compound, space group, case, functional, remark, result, expt.
chalcopyrite CdSnP2, I-42d, -, DFT-PBEsol, -, atomic volume 25.0 Å³ per atom, -
lithium iron fluoride LiFeF₄, "I4̄, #82", -, LAK, -, maximum site-projected spin moment 4.188 μB, -
strontium vanadium oxide SrV₂O₆, "C2/m, #12", -, r2SCAN+D3(BJ), -, enthalpy of formation -2.80 eV per atom, -
Ta₃VRh₄ intermetallic, "I4/mmm, #139", -, DFT-HSE06, -, atomic volume 15.0 Å³ per atom, -
MgTaN2, R-3m, -, DFT-r2SCAN, -, electronic density of states near the Fermi level (within about 0.4 eV) 0.268 states/eV per atom, -
GaInAg₂SeTe₃, "P1, #1", at 6 GPa, DFT-r2SCAN, -, atomic volume 26.8 Å³ per atom, -
In₄TlCl₂Br₃, "C2/m, #12", -, DFT-r2SCAN, doubtful: the cell and its end members may not have kept one structure, Tl₅Cl₂Br₃–In₅Cl₂Br₃ mixing energy (C2/m endmembers as reference) -0.276 meV/atom, -
ZnV2O6, Amm2, +2% biaxial strain in the (001) plane, DFT-PBEsol, -, theoretical Eg^dir 1.651 eV, "unstrained ZnV2O6 (C2/m): smallest direct gap 2.6 eV (powder, diffuse reflectance)"
SrCaZr2O6, Imm2, -, mTASK, -, CBM effective mass 0.77 m_e, -
cadmium copper zinc oxide Cd₃Cu₂ZnO₆, "C2, #5", -, BLYP, doubtful, atomic volume 18.0 Å³ per atom, -
zirconium titanium oxide Zr₃TiO₈, "P4̄3m, #215", +1.6% biaxial strain in the (001) plane, AM05, -, atomic volume 11.0 Å³ per atom, -
MgSc₂Al intermetallic, "Fm3̄m, #225", -, AM05, -, atomic volume 20.5 Å³ per atom, -
layered NbLiO₂, -, +2% biaxial strain in the (10-10) plane, DFT (LDA), -, atomic volume 9.4 Å³ per atom, unstrained NbLiO2 (P63/mmc): volume 9.66 Å³/atom (diffraction)
magnesium hafnium tantalum nitride Mg₂HfTaN₄, "P2/m, #10", -, SevenNet-0 (machine-learned potential), without LO-TO splitting, highest optical phonon frequency at Γ 538 cm⁻¹, -
magnesium iridium rhodium germanide Mg₄IrRhGe₂, "P6̄m2, #187", -, HISS, -, electronic density of states near the Fermi level (within about 0.2 eV) 0.226 states/eV per atom, -
Zr₃IrCu₂Zn₃ intermetallic, "P6̄2m, #189", -, MACE-MPA-0 (machine-learned potential), -, C44 48.38 GPa; Poisson's ratio (Voigt–Reuss–Hill average) 0.334; longitudinal sound speed in the polycrystalline material 4.416 km s⁻¹; aggregate shear-wave velocity VS 2.206 km s⁻¹; Debye temperature derived from elastic moduli 288.9 K, -
GeBi4Te7, P-3m1, -1.6% uniaxial strain along [11-20], DD-r2SCANH, -, theoretical energy band gap 0.89 eV, "unstrained GeBi4Te7 (P-3m1): band gap 0.22 eV (0 K, intrinsic conductivity against temperature)"
ZrCuIn₅ intermetallic, "P4/mmm, #123", -, PET-MAD-S 1.6 (machine-learned potential), -, enthalpy of formation -0.16 eV per atom, -
magnesium lead tin selenide MgPbSn₄Se₆, "P2/m, #10", -, DFT-r2SCAN, -, atomic volume 26.7 Å³ per atom, -
cadmium mercury sulfide CdHgS₂, "P4̄m2, #115", at 2 GPa, DFT-r2SCAN, -, lowest optical phonon frequency at Γ (imaginary shown as negative) 16.18 cm⁻¹, -
CaCuBiTe3, P21/m, -, DFT-r2SCAN, -, lowest optical phonon frequency at Γ (imaginary shown as negative) 32.24 cm⁻¹, -
ruthenium nickel silicide RuNiSi₂, "P4mm, #99", -, DFT-PBEsol, without LO-TO splitting, highest optical phonon frequency at Γ 411 cm⁻¹, -
aluminum vanadium oxide AlVO₄, "Cmcm, #63", -, r2SCAN+rVV10, -, atomic volume 10.6 Å³ per atom, -
In₂BPSb₂, "I4̄m2, #119", -, DFT-r2SCAN, -, atomic volume 25.9 Å³ per atom, -